crystal	symmetry	system	theory	remark	result	measured
Ni₂PtCoSi₄	Pm	+0.8% [100] uniaxial strain	DFT (PBE)	-	a 5.278 Å; b 3.359 Å; length of lattice vector c 5.829 Å; density ρ 7.774 g cm⁻³; mean NN distance 2.314 Å; shortest Pt–neighbor distance in the first coordination shell 2.375 Å	-
Mg3Mn6Ge5	P63/m	-	DFT (PBE)	-	a 6.575 Å; length of lattice vector c 12.09 Å	-
ordered NiPtGe₀.₅Si₁.₅	Pm	P = 5 GPa	DFT (PBEsol)	-	a 5.816 Å; b 3.471 Å; length of lattice vector c 10.61 Å; density ρ 10.30 g cm⁻³; mean NN distance 2.337 Å; shortest Ni–neighbor distance in the first coordination shell 2.251 Å	-
VHfO₄	Cmmm	under biaxial strain of -3% in the (001) plane	DFT (PBEsol)	-	a 6.331 Å; b 6.392 Å; length of lattice vector c 3.161 Å; density ρ 7.619 g cm⁻³; mean NN distance 1.922 Å; shortest V–neighbor distance in the first coordination shell 1.857 Å	-
Al₂AgNaS₄	C2/m	P = 1 GPa	DFT (PBEsol)	-	a 14.23 Å; b 3.491 Å; length of lattice vector c 6.032 Å; density ρ 3.797 g cm⁻³; mean NN distance 2.487 Å; average nearest-neighbor distance at the 6-coordinate Al site 2.417 Å	-
2H-InCuO₂	P6₃/mmc	-	DFT (PBEsol)	-	a 3.296 Å; length of lattice vector c 11.51 Å; density ρ 6.451 g cm⁻³; mean NN distance 1.911 Å	-
ordered GaP₀.₂As₀.₈	R3m	under biaxial strain of +1% in the (0001) plane	DFT (r2SCAN)	-	a 4.016 Å; length of lattice vector c 48.48 Å; density ρ 4.997 g cm⁻³; mean NN distance 2.433 Å; shortest Ga–neighbor distance in the first coordination shell 2.365 Å; longest Ga bond length in the first coordination shell 2.459 Å	-
Ti2SiGe	Pmma	-	DFT (PBEsol)	-	a 6.466 Å; b 3.490 Å; length of lattice vector c 6.004 Å; density ρ 4.815 g cm⁻³; mean NN distance 2.577 Å; shortest Ge–neighbor distance in the first coordination shell 2.578 Å	-
Pb₃C₂Ge	P3m1	+4.5% [0001] uniaxial strain	DFT (PBEsol)	-	a 3.849 Å; length of lattice vector c 10.56 Å; density ρ 8.804 g cm⁻³; mean NN distance 2.381 Å; shortest Ge–neighbor distance in the first coordination shell 2.698 Å; longest Ge bond length in the first coordination shell 2.897 Å	-
InAl₅Sb₆	P31m	under biaxial strain of +2% in the (0001) plane	DFT-LDA	-	a 7.697 Å; length of lattice vector c 7.109 Å; density ρ 4.463 g cm⁻³; mean NN distance 2.682 Å; shortest Sb–neighbor distance in the first coordination shell 2.667 Å; longest Sb bond length in the first coordination shell 2.816 Å	-
Ti₂Mg₃O₇	Cmc2₁	-	DFT (r2SCAN)	-	a 17.73 Å; b 5.130 Å; length of lattice vector c 5.310 Å; density ρ 3.859 g cm⁻³; mean NN distance 1.939 Å	-
Co₁₂Sc₂P₇	P6̄	-	DFT (PBE)	-	a 8.921 Å; length of lattice vector c 3.517 Å	a = 8.973, c = 3.531 Å (X-ray diffraction)
CoCu	Cmmm	at 10 GPa	DFT (PBEsol)	-	a 2.581 Å; b 3.966 Å; length of lattice vector c 4.091 Å; density ρ 9.717 g cm⁻³; mean NN distance 2.366 Å; shortest interatomic distance involving Cu 2.366 Å	-
ordered In₀.₅Ga₀.₅Se₀.₅Te₀.₅	R3m	under biaxial strain of -2% in the (0001) plane	PBE+D3(BJ)	-	a 3.970 Å; length of lattice vector c 25.41 Å; density ρ 5.619 g cm⁻³; mean NN distance 2.622 Å; shortest Te–neighbor distance in the first coordination shell 2.786 Å; longest Te bond length in the first coordination shell 2.786 Å	-
ordered Ge₀.₅Si₀.₅N	R3m	under biaxial strain of -1% in the (0001) plane	PBE+D3(BJ)	-	a 2.915 Å; length of lattice vector c 21.01 Å; density ρ 4.146 g cm⁻³; mean NN distance 1.813 Å; shortest Ge–neighbor distance in the first coordination shell 2.000 Å; longest Ge bond length in the first coordination shell 2.000 Å	-
ZnSnN2	R3m	at 10 GPa	DFT (PBEsol)	-	a 3.320 Å; length of lattice vector c 15.99 Å; density ρ 6.922 g cm⁻³; mean NN distance 1.997 Å; average nearest-neighbor distance at the 4-coordinate Sn site 2.057 Å	-
Co₂₁Lu₂B₆	Fm3̄m	-	DFT (PBE)	-	a 10.61 Å	-
Ta₂SnMnO₈	C2/m	non-spin-polarized	DFT (PBEsol)	-	a 8.764 Å; b 5.720 Å; length of lattice vector c 6.371 Å; density ρ 6.900 g cm⁻³; mean NN distance 1.883 Å	Ta2SnMnO8 (wodginite, C2/c): density 7.69 g/cm³ (single crystal, natural mineral)
Cu₅Ni₄Co	P6̄m2	under biaxial strain of -1.5% in the (0001) plane	DFT (PBEsol)	doubtful	a 2.421 Å; length of lattice vector c 20.68 Å; density ρ 9.670 g cm⁻³; mean NN distance 2.421 Å; shortest Co–neighbor distance in the first coordination shell 2.421 Å; longest Co bond length in the first coordination shell 2.499 Å	-
TiCoCu2	P4mm	-	DFT (PBEsol)	-	a 3.038 Å; length of lattice vector c 5.248 Å; density ρ 8.020 g cm⁻³; mean NN distance 2.449 Å; shortest Cu–neighbor distance in the first coordination shell 2.454 Å; longest Cu bond length in the first coordination shell 3.038 Å	-
Ta₄ZrC₅	R3̄m	under biaxial strain of -2% in the (0001) plane	DFT (PBE)	-	a 3.131 Å; length of lattice vector c 39.73 Å; density ρ 12.92 g cm⁻³; mean NN distance 2.229 Å; shortest Zr–neighbor distance in the first coordination shell 2.306 Å; longest Zr bond length in the first coordination shell 2.306 Å	-
WP	P-6m2	at 10 GPa	DFT (PBE)	-	a 3.193 Å; length of lattice vector c 3.191 Å; density ρ 12.67 g cm⁻³; mean NN distance 2.438 Å	WP (MnP-type, Pnma) at ambient pressure: density 12.3 g/cm³
CuPt-ordered Ga₀.₅Al₀.₅As	-	-	DFT (PBE)	-	a 4.060 Å; length of lattice vector c 19.88 Å; density ρ 4.328 g cm⁻³; mean NN distance 2.484 Å; shortest Al–neighbor distance in the first coordination shell 2.481 Å; longest Al bond length in the first coordination shell 2.483 Å	-
PbSi4C3Ge2	P3m1	-	rVV10	-	a 3.201 Å; length of lattice vector c 17.82 Å; density ρ 5.261 g cm⁻³; mean NN distance 2.124 Å	-
Ga₄PbTe₇	P3̄m1	under biaxial strain of -1.5% in the (0001) plane	PBE+D3(BJ)	-	a 4.068 Å; length of lattice vector c 22.26 Å; density ρ 7.180 g cm⁻³; mean NN distance 2.838 Å; shortest Te–neighbor distance in the first coordination shell 2.752 Å; longest Te bond length in the first coordination shell 3.183 Å	-
TaP	I4₁md	-	DFT (PBE)	-	a 3.337 Å; length of lattice vector c 11.41 Å; density ρ 11.08 g cm⁻³; mean NN distance 2.533 Å	a = 3.32, c = 11.34 Å (body-centred tetragonal, non-centrosymmetric, single crystal, 300 K, x-ray diffraction), density 11.15 g/cm³ (tetragonal, theoretical density)
Ni₅Fe₃	Pmm2	under biaxial strain of +0.5% in the (001) plane	DFT (PBE)	-	a 2.521 Å; b 7.088 Å; length of lattice vector c 5.052 Å; density ρ 8.480 g cm⁻³; mean NN distance 2.489 Å; shortest Ni–neighbor distance in the first coordination shell 2.475 Å	-
WMoN2	Pmm2	-1.5% uniaxial strain along [100]	DFT (r2SCAN)	-	a 2.817 Å; b 2.885 Å; length of lattice vector c 4.980 Å; density ρ 12.63 g cm⁻³; mean NN distance 2.169 Å; shortest Mo–neighbor distance in the first coordination shell 2.175 Å	-
Co₂FeSi₆	P3̄m1	-1% [0001] uniaxial strain	DFT (PBEsol)	-	a 3.771 Å; length of lattice vector c 9.157 Å; density ρ 5.041 g cm⁻³; mean NN distance 2.294 Å; shortest Co–neighbor distance in the first coordination shell 2.287 Å; longest Co bond length in the first coordination shell 2.313 Å	-
SnAuLi₂	F4̄3m	under biaxial strain of -2.4% in the (111) plane	DFT (r2SCAN)	-	a 6.400 Å; density ρ 8.358 g cm⁻³; mean NN distance 2.740 Å; shortest Au–neighbor distance in the first coordination shell 2.734 Å; longest Au bond length in the first coordination shell 2.882 Å; strain perpendicular to the (111) plane 1.274 %	unstrained SnAuLi2 (F-43m): a = 6.438 Å (diffraction)
PdPtFeMn	Cmmm	under biaxial strain of +2% in the (001) plane	DFT (PBEsol)	-	a 7.803 Å; b 10.78 Å; length of lattice vector c 2.694 Å; density ρ 12.08 g cm⁻³; mean NN distance 2.641 Å; shortest Mn–neighbor distance in the first coordination shell 2.682 Å	-
PbCdNa₂	F4̄3m	-	DFT (PBE)	-	a 7.506 Å; density ρ 5.742 g cm⁻³; mean NN distance 3.250 Å	a = 7.39 Å (diffraction)